Bi2WO6 in Cmce, -1% uniaxial strain along [001] by DFT-PBE (remark: doubtful) -> CBM effective mass 0.34 m_e
C15 CaPd2 by DFT-PBE -> atomic volume 19 Å3/atom
NiSi2 in Fm-3m, +3% uniaxial strain along [001] by DFT (LDA) (remark: without LO-TO splitting) -> ω_max(Γ) 346 1/cm
L21 MnCo2Si by DFT-r2SCAN -> Θ_D (elastic) 613.2 K; vs experimental value: Debye temperature = 520 K (calorimetric, low-temperature specific heat)
α-beryllium dibromide by PBE+D3(BJ) -> atomic volume 26 Å3/atom; vs experimental value: volume = 26.77 Å³/atom (diffraction)
Sc2BN3 in P-3m1 by DFT-r2SCAN -> theoretical E_g (direct) 2.019 eV
BN (boron nitride) in P-6m2, #187, [11-20] axis strained uniaxially by -3% by DFT (LDA) -> frequency of the lowest Γ-point optical mode (negative values denote imaginary frequencies) 34.71 1/cm
Ge2SSe in Pmn21, #31, -1.5% biaxial strain parallel to (010) by DFT (LDA) -> hole effective mass (harmonic mean over directions) 0.247 m_e